A (010)-oriented surface of monoclinic LiMnF<sub>4</sub> (P2<sub>1</sub>/c, No. 14) (11.6 Å film) was studied in r²SCAN+rVV10, where its magnetic moment equals 0.67 Bohr magnetons per atom. Within HSE06, trigonal FeCo<sub>3</sub>Ni<sub>8</sub> (P-31m, No. 162) is found to have a magnetic moment of 1.25 Bohr magnetons per atom. orthorhombic LaCo<sub>2</sub>AsN (Cmcm, No. 63) was studied in r²SCAN+rVV10, where its magnetic moment equals 0.60 Bohr magnetons per atom. tetragonal UBiTe (P4/nmm, No. 129) was studied in HSE06, where its magnetic moment equals 0.96 Bohr magnetons per atom. Experimentally, it has a saturation moment per atom of 0.7333 μB (single crystal, along c, 2 K, VSM magnetisation against field). Within HSE03, a (100)-oriented surface of monoclinic NiNbO<sub>4</sub> (C2/m, No. 12) (11.4 Å film) is found to have a magnetic moment of 0.17 Bohr magnetons per atom. A (100)-oriented surface of monoclinic Fe<sub>5</sub>Sn (C2/m, No. 12) (14.3 Å film) was studied in HSE06, where its magnetic moment equals 2.38 Bohr magnetons per atom. orthorhombic Mn<sub>8</sub>Ga<sub>3</sub>Ge (Amm2, No. 38) was studied in r2SCAN, where its magnetic moment equals 2.43 Bohr magnetons per atom. cubic CsRb<sub>2</sub>CrF<sub>6</sub> (Fm-3m, No. 225) was studied in vdW-DF, where its magnetic moment equals 0.30 Bohr magnetons per atom. A (10-10) thin film of CsVMo<sub>2</sub>O<sub>8</sub> (about 15 Å thick, with Cr for the outermost Mo) was studied in HSE06, where its magnetic moment equals 0.17 Bohr magnetons per atom. Within r2SCAN, tetragonal U<sub>2</sub>RhC<sub>2</sub> (I4/mmm, No. 139) is found to have a magnetic moment of 0.54 Bohr magnetons per atom. A (11-20)-oriented surface of trigonal LiCeCu<sub>2</sub>P<sub>2</sub> (P-3m1, No. 164) (5.9 Å film) was studied in PBEsol, where its magnetic moment equals 0.12 Bohr magnetons per atom. Within rSCAN, cubic Co<sub>6</sub>BSn<sub>2</sub> (Fm-3m, No. 225) (remark: doubtful: the run may have ended in a false, metastable or unconverged electronic or spin state) is found to have a magnetic moment of 0.72 Bohr magnetons per atom. The (11-20) surface of La2ZnVO6 (R-3) (11.1 Å film) was studied in r2SCAN, where its magnetic moment equals 0.10 Bohr magnetons per atom. A (001)-oriented surface of monoclinic TaV<sub>2</sub>N (C2/m, No. 12) (8.4 Å film) was studied in LDA, where its magnetic moment equals 0.13 Bohr magnetons per atom. A (111)-oriented surface of cubic Rb<sub>2</sub>ReCl<sub>6</sub> (Fm-3m, No. 225) (17.2 Å film) was studied in HSEsol (remark: not the ground state), where its magnetic moment equals 0.33 Bohr magnetons per atom. A (001) film of Co5Ni2 (about 11 Å thick ({210} on the underlying cubic axes), with Ru for the outermost Co) was studied in AM05, where its magnetic moment equals 1.31 Bohr magnetons per atom. Within vdW-DF-cx, a (010)-oriented surface of monoclinic MnCu<sub>2</sub>Zn<sub>6</sub> (C2/m, No. 12) (7.6 Å film) (remark: not the ground state) is found to have a magnetic moment of 0.37 Bohr magnetons per atom. Within HSE06, a (110) thin film of BaVS<sub>3</sub> (about 11 Å thick, with Te for the outermost S) is found to have a magnetic moment of 0.20 Bohr magnetons per atom. A (10-10)-oriented surface of rhombohedral InNiF<sub>6</sub> (R-3, No. 148) (7.3 Å film) was studied in r2SCAN, where its magnetic moment equals 0.23 Bohr magnetons per atom. A nanosheet of PuBr3-type NdBr<sub>3</sub> (1 layer) was studied in rVV10+U, where its magnetic moment equals 0.75 Bohr magnetons per atom. Within BEEF-vdW, a (100)-oriented surface of tetragonal FeCoPt<sub>2</sub> (I4/mmm, No. 139) (9.4 Å film) is found to have a magnetic moment of 1.43 Bohr magnetons per atom. The (110) surface of DyAg2In (Fm-3m) (4.9 Å film) was studied in PBEsol+D3(BJ)+U (remark: doubtful: the cells may be in different spin or electronic states, so their differences needn't come from the stated change), where its magnetic moment equals 1.34 Bohr magnetons per atom. A (100)-oriented surface of tetragonal YTiGe (I4/mmm, No. 139) (8.0 Å film) was studied in HSE06, where its magnetic moment equals 0.66 Bohr magnetons per atom. tetrataenite (FeNi) was studied in WC, where its magnetic moment equals 1.57 Bohr magnetons per atom. Experimentally, Fe0.5Ni0.5 (alloy, Fm-3m) has a saturation moment per atom of 1.56 μB (single crystal, 300 K, disordered, volume magnetization). Within PBEsol, VFe2Pd2Pt4 (Cm) (remark: doubtful) is found to have a magnetic moment of 0.61 Bohr magnetons per atom. A (100)-oriented surface of tetragonal YMnFeSi<sub>2</sub> (I-4m2, No. 119) (7.7 Å film) was studied in r2SCAN, where its magnetic moment equals 0.94 Bohr magnetons per atom. tetragonal Fe<sub>3</sub>Pt<sub>2</sub> (I4/mmm, No. 139) was studied in TM, where its magnetic moment equals 1.94 Bohr magnetons per atom. A (110) thin film of Cs<sub>2</sub>TlMnCl<sub>6</sub> (about 8 Å thick (on the ordered crystal's own axes), with Br for the outermost Cl) was studied in HSEsol, where its magnetic moment equals 0.40 Bohr magnetons per atom. orthorhombic MnBiSe<sub>2</sub>Br (Pnma, No. 62) was studied in HSEsol (remark: not the ground state), where its magnetic moment equals 1.00 Bohr magnetons per atom. Within r2SCAN, a (0001)-oriented surface of rhombohedral V<sub>3</sub>Ru<sub>2</sub>Fe<sub>2</sub> (R-3m, No. 166) (11.8 Å film) (remark: doubtful) is found to have a magnetic moment of 0.44 Bohr magnetons per atom. Within r2SCAN, cubic PtCo<sub>3</sub>Al<sub>4</sub> (Im-3m, No. 229) is found to have a magnetic moment of 0.24 Bohr magnetons per atom. Within HISS, a (010)-oriented surface of orthorhombic VPd<sub>5</sub> (Cmmm, No. 65) (17.1 Å film) is found to have a magnetic moment of 0.27 Bohr magnetons per atom.